Simulation summary

beta-silicon nitride, +2% strain applied along the [0001] axis / PET-OMat-S (machine-learned potential) / average volume per atom 10.7 A^3/atom; vs measured: unstrained Si3N4 (P63/m): volume 10.39 Å³/atom (150 K, diffraction)
SnZrMg4O8 (space group P2/m), biaxial ε_∥ = +4.5%, (001) plane / LAK / calculated smallest direct gap 3.937 eV
pyrochlore Sb2Mn2O7 / HSE03 (remark: not the ground state) / maximum local spin moment 2.645 μB
Na2SiO3 (space group Cmc21) / GGA-PBE / average volume per atom 13.3 A^3/atom; vs measured: volume 12.58 Å³/atom (diffraction)
ordered W0.5Mo0.5N (space group P-3m1), biaxial ε_∥ = -0.5%, (0001) plane / rSCAN / density of states within about 0.2 eV of the Fermi energy 0.423 states/eV per atom / mean Fermi velocity ⟨v_F⟩ 7.637 10⁵ m/s
hexagonal-diamond germanium, +3% strain applied along the [11-20] axis / GGA-PBE / energy difference ΔE with respect to the unstrained lattice 6.562 meV/atom / stress along the uniaxial loading direction (positive for tension) 3.137 GPa
TaLi2Te2 (space group P-4m2), same cell size and shape as Li2VTe2 / GGA-PBEsol / calculated bandgap 0.00 eV
ordered Sn0.2Ge0.1Si0.7 (space group Imm2) / GFN1-xTB (tight binding) / arithmetic mean of the Voigt and Reuss shear moduli 33.97 GPa / E_Hill 88.96 GPa / Hill-averaged Poisson ratio 0.309 / hardness (Vickers, empirical estimate) 5.129 GPa / longitudinal sound velocity v_l (polycrystalline) 5.921 km s⁻¹ / S-wave velocity of the polycrystalline material 3.110 km s⁻¹
CrSmGe3 (space group P63/mmc) / WC / net magnetic moment μ 1.41 Bohr magnetons per atom
NbW3S7Se (space group P3m1), biaxial ε_∥ = +2%, (0001) plane / r²SCAN+D3(BJ) / average volume per atom 19.2 A^3/atom
CaTlScN2 (space group R3m) / PET-OMat-S (machine-learned potential) / average volume per atom 16.3 A^3/atom
ordered Cd0.25Zn0.75Se0.125S0.625Te0.25 (space group Cmm2), biaxial ε_∥ = +2%, (001) plane / PET-OMAD-S (machine-learned potential) / energy difference ΔE with respect to the unstrained lattice 4.143 meV/atom / mean in-plane stress (negative in compression) 1.397 GPa
KCsTeCl6 (space group F-43m), -1% strain applied along the [110] axis / GGA-PBE (remark: doubtful) / m_h* (harmonic average over directions) 2.319 m_0
LN (LiNbO3) (space group R3m) / PBE0@PBE / calculated bandgap 5.37 eV; vs measured: LiNbO3 (R3c): optical gap 3.78 eV
TaVC2 (space group R-3m), biaxial ε_∥ = +1%, (10-10) plane / GGA-PBE / density of states within about 0.2 eV of the Fermi energy 0.430 states/eV per atom / mean Fermi velocity ⟨v_F⟩ 4.657 10⁵ m/s / energy difference ΔE with respect to the unstrained lattice 3.616 meV/atom / mean in-plane stress (negative in compression) 6.250 GPa
LaSi2NbO8 (space group I-4m2) / DFT-LDA (remark: doubtful: it includes the strain energy of another functional's geometry) / heat of formation -3.10 eV per atom
ordered Ba0.5Sr0.5Hf0.5Zr0.5O3 (space group Pmmm) / GGA-PBEsol / average volume per atom 14.2 A^3/atom
EuSiSb2 (space group P3m1) / SCAN / net magnetic moment μ 1.98 Bohr magnetons per atom
AlTiY2O6 (space group P4/mmm) / SevenNet-l3i5 (machine-learned potential) / second-order elastic constant C44 60.23 GPa / Hill-averaged Poisson ratio 0.334 / longitudinal sound velocity v_l (polycrystalline) 7.618 km s⁻¹ / S-wave velocity of the polycrystalline material 3.803 km s⁻¹ / Debye characteristic temperature from elastic data 571.0 K
B4N3P (space group P-6m2) / PET-OMat-S+D3(BJ) (machine-learned potential) / heat of formation -0.29 eV per atom
rutile titania / GW (G0W0 from LDA) / calculated bandgap 3.06 eV; vs measured: band gap 3.0 eV (rutile, direct)
CsCl-type PdMn / GGA-PBE (remark: not the ground state; doubtful) / mean Fermi velocity ⟨v_F⟩ 5.097 10⁵ m/s
NiCu2Se3 (space group P-6m2), at 4.5 GPa / r²SCAN / calculated bandgap 0.00 eV
ordered InP0.5As0.5 (space group Ima2) / GFN1-xTB (tight binding) / longitudinal sound velocity v_l (polycrystalline) 4.082 km s⁻¹ / S-wave velocity of the polycrystalline material 1.925 km s⁻¹ / Debye characteristic temperature from elastic data 214.3 K
PbSiGe2 (space group Pmm2), +4.5% strain applied along the [100] axis / PET-OMAD-S (machine-learned potential) / energy difference ΔE with respect to the unstrained lattice 10.98 meV/atom / stress along the uniaxial loading direction (positive for tension) 3.026 GPa
ZnSn2CaO4 (space group I4mm), biaxial ε_∥ = +1%, (001) plane / PBE+D3(BJ) / energy difference ΔE with respect to the unstrained lattice 1.229 meV/atom / mean in-plane stress (negative in compression) 1.173 GPa
Zn2BTaAs4 (space group I-4) / DFT-LDA (remark: doubtful: it includes the strain energy of another functional's geometry) / heat of formation 0.12 eV per atom
ZnGe2O3, sheet / GGA-PBE / m_h* (harmonic average over directions) 3.299 m_0
aluminum nitride (AlN) (space group P63/mmc), at 3 GPa / B3LYP / calculated smallest direct gap 4.354 eV; vs measured: AlN (F-43m): smallest direct gap 5.93 eV (film, spectroscopic ellipsometry)
Li3V6O16 (space group Pm) / r²SCAN / net magnetic moment μ 0.04 Bohr magnetons per atom
NiSrBaAsO6 (space group P4/nmm) / GGA-PBEsol / average volume per atom 11.5 A^3/atom
Cu3Ni3Co2 (space group P4mm), biaxial ε_∥ = +1%, (110) plane / GGA-PBEsol / spin polarization P close to the Fermi level -65.28 % / mean in-plane stress (negative in compression) 1.766 GPa